Calculated properties

thiospinel CuIr2S4 [Fd-3m, cubic] / DFT-PBE / atomic volume 17.5 Å3/atom [lab value: volume = 17.05 Å³/atom (295 K, diffraction)]
Hf2Nb2CrN5 [R3m, rhombohedral], -4.5% (0001) biaxial strain / DFT-PBEsol / net magnetization 0.20 μB per atom
In2AlP3 [I-4m2, tetragonal], keeping the In2AlAs3 lattice / DFT-PBE / electron effective mass m* 0.04 mₑ
tetragonal hafnium dioxide, under 8 GPa pressure / PET-MAD-S 1.6 (machine-learned potential) / frequency of the lowest Γ-point optical mode (negative values denote imaginary frequencies) 104.8 1/cm
Mo4S6SeTe [P3m1, trigonal] / PBE+D3(BJ) / a-axis length 3.205 angstrom / c-axis length 24.69 angstrom / D_calc 5.919 g/cm³ / mean nearest-neighbour distance 2.440 angstrom
moganite (silicon dioxide) / mBJ / calculated bandgap 8.25 eV [lab value: SiO2 (amorphous, fused silica): band gap = 9.0 eV (298 K)]
In4AlGaSe3S3 [Cm, monoclinic], -1% (001) biaxial strain / PBE+D3(BJ) (remark: doubtful) / electron effective mass m* 0.26 mₑ
Bi2OSCl2 [P-4m2] / PBE+D3(BJ) / atomic volume 21.7 Å3/atom
SrCuOS [Pmmm, orthorhombic] / SevenNet-0 (machine-learned potential) / atomic volume 17.7 Å3/atom
Al4SbAs3 [P-43m, cubic] / DFT-PBE (remark: without LO-TO splitting) / maximum zone-center phonon frequency (no LO-TO splitting) 376 1/cm
In2Ag3Bi2 [C2/m, monoclinic] / PET-OMat-S (machine-learned potential) / E_f 0.09 eV atom⁻¹
Na2La2Si3O10 [I4/mmm, tetragonal], -2.4% (001) biaxial strain / PET-OMAD-S (machine-learned potential) / atomic volume 10.7 Å3/atom
BiSb3S6, sheet, biaxial strain ε∥ = +0.8% / DFT (LDA) / calculated bandgap 0.55 eV
GaAlN2 [R-3m, rhombohedral] / DFT-PBE (remark: doubtful: it includes the strain energy of another functional's geometry) / E_f -0.56 eV atom⁻¹
wurtzite aluminium antimonide / MS2 / E_f -0.23 eV atom⁻¹ [lab value: AlSb (F-43m): formation enthalpy = -50.2 kJ/mol, or -0.26 eV/atom]
HgTe [P3221], +1% biaxial strain in the (0001) plane / DFT-PBEsol / calculated bandgap 0.39 eV [lab value: unstrained HgTe (F-43m): band gap = 0 eV (a semimetal, at an unstated temperature)]
KBiZr2O6 [C2/m] / DFT-PBE / electron effective mass m* 1.33 mₑ
BaSrTi2O6 (BST 50/50) [R3m, rhombohedral] / rSCAN / E_f -3.46 eV atom⁻¹
CoNi3Si4 [R3, rhombohedral] / DFT-PBEsol / E_f -0.57 eV atom⁻¹
InP [P-6m2] / DFT-r2SCAN / DOS within ~0.2 eV of EF 0.466 states/eV per atom / average band velocity magnitude at EF 8.503 10⁵ m/s
NbWTaSi6 [I4mm] / DFT-r2SCAN / DOS within ~0.2 eV of EF 0.214 states/eV per atom
Zr2Ta3C5 [C2/m, monoclinic] / MACE-MPA-0 (machine-learned potential) / VRH shear modulus G 216.6 GPa / Hill-averaged Young's modulus 534.8 GPa
Ge2BiSb3S8 [Cm, monoclinic] / GLLB-SC / calculated bandgap 0.38 eV
B2NP [R3m], +1% biaxial strain in the (0001) plane / DFT (LDA) / atomic volume 8.8 Å3/atom
HfZr3O8 [P-42m, tetragonal], -1% (001) biaxial strain / DFT-PBEsol / low-frequency dielectric constant 42.8
NiClI, sheet, -0.5% biaxial strain in its plane / DFT-PBEsol / maximum site-projected spin moment 1.313 μB / ΔE vs. the undeformed cell 0.471 meV/atom / mean normal membrane stress (tension positive) -0.298 N/m
Mg2Cu4S3Se3 [P3m1, trigonal] / BLYP / DOS within ~0.4 eV of EF 0.693 states/eV per atom
Rb2PbSnI6 [P4/mmm, tetragonal] / PET-MAD-S 1.6 (machine-learned potential) / frequency of the lowest Γ-point optical mode (negative values denote imaginary frequencies) -29.73 1/cm
BaSrMoWO8 [I-4, tetragonal] / BLYP / calculated min. direct gap 3.850 eV
PbCdH4 [P4/mmm], at 8 GPa / PET-OMAD-S (machine-learned potential) (remark: doubtful: it relaxed to a cell whose proportions differ from the given one's by over 8%) / atomic volume 10.7 Å3/atom
TiGeSi4N8 [F-43m] / DFT-PBEsol / bulk modulus B0 274 GPa
SiSn [P3m1], -1.5% biaxial strain in the (0001) plane / DFT-PBEsol / ΔE vs. the undeformed cell 6.018 meV/atom / average in-plane normal stress (+ tensile, − compressive) -2.320 GPa